When the (001) surface of Ni2CuSn in Cmcm (6.5 Å film) is calculated with DFT (PBE), the work function φ is 4.58 eV.

We ran DFT-LDA on ordered Sn0.5Si0.5O2 in C222_1, no. 20 (remark: doubtful: it includes the strain energy of another functional's geometry) and found that its enthalpy of formation is -2.33 eV/atom.

When the (010) surface of Zr4CN in Cmmm (3.8 Å film) is calculated with DFT (PBE), the work function φ is 3.39 eV.

When the Al2NP (100) surface in P-4m2, no. 115 (12.4 Å film) is calculated with PBEsol+D3, the EA is 4.22 eV.

When Ga5NP3As in Imm2, no. 44 is calculated with r2SCAN+D4, the enthalpy of formation is -0.40 eV/atom.

We ran DFT (PBEsol) on BaSi2 in P6/mmm, no. 191 and found that its unit cell dimension a is 4.099 Å and its c is 5.017 Å. In the lab, BaSi2 (P6/mmm) shows a = 4.39, c = 4.83 Å (diffraction).

We ran DFT (PBE) on the RuNiGe2 (001) surface in P2_1, no. 4 (4.7 Å film) and found that its work function φ is 4.54 eV.

When MgLu2S4 in I41/amd is calculated with PBE+D3(BJ), the theoretical largest Eg near the Fermi energy is 1.834 eV and the theoretical gap between the highest occupied and lowest unoccupied levels is 1.834 eV.

When InAs in I-4m2, no. 119 (under -3% of biaxial strain in the (001) plane) is calculated with HSE06+D3(BJ)-ATM, the theoretical largest Eg near the Fermi energy is 0.444 eV and the theoretical gap between the highest occupied and lowest unoccupied levels is 0.444 eV. Measurements on unstrained InAs (phase not stated) find a band gap of 0.36 eV (direct, approximate value).

When Li2TiSiO5 in P4/nmm, no. 129 is calculated with DFT (PBEsol), the enthalpy of formation is -2.81 eV/atom.

When a neutral native indium interstitial (In_i) in InAlCTe in R3m, no. 160 (28-atom cell, from the pure elements) is calculated with DFT (PBEsol), the energy of formation is 2.79 eV.

When the (11-20) surface of GaAl2AsSb2 in P3m1 (8.6 Å film) is calculated with PET-OMat-S (machine-learned potential), the surface energy γ is 0.50 J m⁻².

We ran hybrid DFT (HSE06) on a sheet of Hf2Zr2S4TeSe3 and found that its ionisation energy is 5.98 eV.

When a bismuth atom occupying a selenium lattice site (BiSe) in clausthalite (PbSe) (1 in 16) is calculated with DFT (PBE), the unit cell dimension a is 6.239 Å, the mean distance between the dopant and its 6 nearest neighbours is 3.197 Å and the relative change in mean atomic volume is 1.012 %.

When Rb4MoS4 in P-43m, no. 215 is calculated with r2SCAN+rVV10, the theoretical energy band gap is 0.79 eV.

When ordered Sn0.75Si0.25S2 in C2/m, no. 12 is calculated with HSE06@PBE, the theoretical minimum direct band gap is 1.996 eV.

We ran PBE+D3(BJ) on a free-standing 2D crystal of LiBiCl4 in C2/m, no. 12 (3 layers) and found that its cleavage energy is 0.19 J m⁻².

We ran DFT (PBE) on Co3RuSi8 in Pm-3m, no. 221 (remark: doubtful: it includes the strain energy of another functional's geometry) and found that its enthalpy of formation is -0.38 eV/atom.

We ran revPBE on a (010)-oriented film of CrMnAs2 (about 12 Å thick (on the ordered crystal's own axes), with Fe for the outermost Cr) and found that its work function φ is 3.40 eV.

We ran rev-vdW-DF2 on a free-standing 2D crystal of Cr3AlO4Cl4 in Amm2, no. 38 (1 layer) and found that its theoretical energy band gap is 0.88 eV.

We ran GFN1-xTB (tight binding) on Zr4CuAuSe8 in F-43m and found that its incompressibility is 72 GPa.

We ran PET-MAD-S 1.6 (machine-learned potential) on the full-Heusler LiPd2Ge (110) surface (10.6 Å film) and found that its surface energy γ is 0.88 J m⁻².

We ran DFT (PBEsol) on the (100) surface of TiSiO4 in Cmmm (9.4 Å film) and found that its EA is 6.78 eV.

We ran DFT (r2SCAN) on a free-standing 2D crystal of NbS2 and found that its mean in-plane stiffness (2D Young's modulus) is 91.73 N/m.